Computed values

Calculations on K2Ge(OH)6 [R-3, No. 148] with r²SCAN+rVV10 yield an average volume per atom of 9.4 Å3/atom.
Calculations on CaRh6Ge3Sb [P-6m2, No. 187] with r²SCAN yield an average volume per atom of 16.2 Å3/atom.
Calculations on Sc2Ti3Si4 [P21/c, No. 14] with r²SCAN yield an average volume per atom of 16.4 Å3/atom.
Calculations on BaGaGe [P63/mmc, No. 194] with r²SCAN yield an average volume per atom of 27.9 Å3/atom.
Calculations on chalcopyrite AgAlTe2 with HSE06+D3 yield an average volume per atom of 29.2 Å3/atom. When it is measured, the volume is 29.31 Å³/atom (diffraction).
With HSE, we obtain for YBiO3 [R3c, No. 161] an average volume per atom of 16.4 Å3/atom.
Calculations on ZrAs2 [Pnma, No. 62] with r²SCAN yield an average volume per atom of 19.2 Å3/atom. In experiments on ZrAs2 (Pnma), the volume is 18.87 Å³/atom (diffraction).
Calculations on V2Ni9Cu [P4/mmm] with r²SCAN yield an average volume per atom of 10.8 Å3/atom.
With r²SCAN, we obtain for W2CoB2 [Immm, No. 71] an average volume per atom of 10.2 Å3/atom. Measurements on W2CoB2 (Immm) find a volume of 10.26 Å³/atom (diffraction).
With r²SCAN, we obtain for Ca6Mg7H26 [C2/m, No. 12] an average volume per atom of 10.8 Å3/atom.
With HSE, we obtain for Bi3SbS6 [P21/m, No. 11] an average volume per atom of 27.1 Å3/atom.
Calculations on Chevrel phase LiMo6Se8 [R-3, No. 148] with r²SCAN yield an average volume per atom of 20.9 Å3/atom.